{"formula": "AgNO3", "sg": "P21212", "measured": "AgNO3 (Pbca): volume 12.97 Å³/atom (diffraction)", "xc": "PBEsol", "volume [Å³/atom]": 13}
{"formula": "MoSi", "sg": "P4/nmm", "case": "neutral H interstitial, in the molybdenum-rich limit, using a cell of 32 atoms", "xc": "PBEsol", "E_form [eV]": 0.2}
{"formula": "MgHf5Ir6(001) surface", "sg": "Immm", "case": "film 13.0 angstroms in thickness", "xc": "r2SCAN", "surface energy [J/m2]": 2.1}
{"formula": "CaPdRhGe2", "sg": "I-4m2", "case": "neutral Ge vacancy, 25-atom cell, from the pure elements", "xc": "PET-MAD-S 1.6 (machine-learned potential)", "E_form [eV]": 1.8}
{"formula": "InGa3Al3Sb7", "sg": "P1", "case": "neutral missing Ga atom (site 2 of 3), 28-site supercell", "xc": "r2SCAN", "average outward breathing displacement of the defect's nearest neighbours [angstrom]": -0.295, "largest atomic shift in the host crystal [angstrom]": 0.440}
{"formula": "CoRhAs2(010) surface", "sg": "P2_1/m", "case": "film 7.0 angstroms in thickness", "xc": "PBEsol", "work function [eV]": 5.1}
{"formula": "CaRuO3(11-20) surface", "sg": "R-3c", "case": "film 11.0 angstroms in thickness", "xc": "HSE06", "maximum local spin moment [Bohr magnetons]": 1.261}
{"formula": "SrCu2O4", "sg": "I4_1/a", "case": "Se-on-O substitution, substituted fraction x = 1/16", "xc": "LDA", "remark": "doubtful: it includes the strain energy of another functional's geometry", "energy of substitution [eV]": 3.2}
{"formula": "Hg2ZnSTe2", "sg": "Cm", "case": "Sb substituting for Te (site 2 of 4), 1 in 12", "xc": "HSE06", "remark": "doubtful: it includes the strain energy of another functional's geometry", "energy of substitution [eV]": 1.3}
{"formula": "Na2CdSiSe2S2", "sg": "C2", "xc": "HSE06", "ΔEf [eV/atom]": -0.9}
{"formula": "NbSn2PtTe7Se", "sg": "Pm", "xc": "r2SCAN+D3(BJ)", "crystallographic density Dx [g/cm3]": 7.072, "average nearest-neighbour interatomic distance [angstrom]": 2.705, "a [angstrom]": 6.164, "cell length b [angstrom]": 7.971, "unit-cell parameter c [angstrom]": 7.158, "angle β between the conventional lattice vectors a and c [degrees]": 90.41}
{"formula": "Cd3ZnS4", "sg": "Pm", "case": "Te-on-S substitution (site 1 of 8), Te doping level: 12.5%", "xc": "B3LYP", "calculated widest gap in the density of states around EF [eV]": 1.416, "calculated E_gap (HOMO-LUMO) [eV]": 1.416}
{"formula": "Ge3Si11", "sg": "Cm", "xc": "SevenNet-l3i5 (machine-learned potential)", "shear modulus (VRH average) [GPa]": 44.34, "Young's modulus E in the Hill approximation [GPa]": 113.5, "ν_VRH": 0.280, "empirically predicted hardness HV [GPa]": 6.695}
{"formula": "Pb4SnTe5(110) surface", "sg": "I4/mmm", "case": "film 9.6 angstroms in thickness", "xc": "PBEsol", "surface energy [J/m2]": 0.3}
{"formula": "Ga5N2P2As", "sg": "Imm2", "xc": "LDA", "remark": "doubtful: the gap is so narrow that the bands may be inverted", "conduction-band effective mass [m₀]": 0.05}
{"formula": "TbIr3B2", "sg": "P6/mmm", "case": "C-on-B substitution, substituted fraction x = 1/12", "xc": "PBEsol", "energy of substitution [eV]": 2.3}
{"formula": "Y8FeGa2", "sg": "C2/m", "xc": "MS0", "electronic density of states near the Fermi level (within about 0.4 eV) [states/eV per atom]": 0.832}
{"formula": "Mg14CuAl", "sg": "P-6m2", "xc": "HSE06", "electronic density of states near the Fermi level (within about 0.4 eV) [states/eV per atom]": 0.288}
{"formula": "Nb6Mo5Cu(001) surface", "sg": "Immm", "case": "film 20.2 angstroms in thickness", "xc": "BEEF-vdW", "remark": "doubtful: it includes the strain energy of another functional's geometry", "surface energy [J/m2]": 2.7}
{"formula": "Cd3ZnS3Se", "sg": "Cm", "case": "(010) surface, 4.1 Å film", "xc": "HLE16", "VBM depth below vacuum [eV]": 7.6}
{"formula": "CaSn2Se3(010) surface", "sg": "C2/m", "case": "film 19.0 angstroms in thickness", "xc": "PBEsol", "surface energy [J/m2]": 0.5}
{"formula": "Ca2SiO4(001) surface", "sg": "C2/c", "case": "film 14.9 angstroms in thickness", "xc": "MVS", "VBM depth below vacuum [eV]": 6.9}
{"formula": "CaCuAs", "sg": "P-6m2", "case": "(11-20) surface, 10.2 Å film", "xc": "HSE06", "remark": "doubtful", "E_vac − E_CBM [eV]": 3.6}
{"formula": "Mn2IrN", "sg": "P-6m2", "xc": "r2SCAN", "average electron speed at the Fermi level [10⁵ m/s]": 3.081}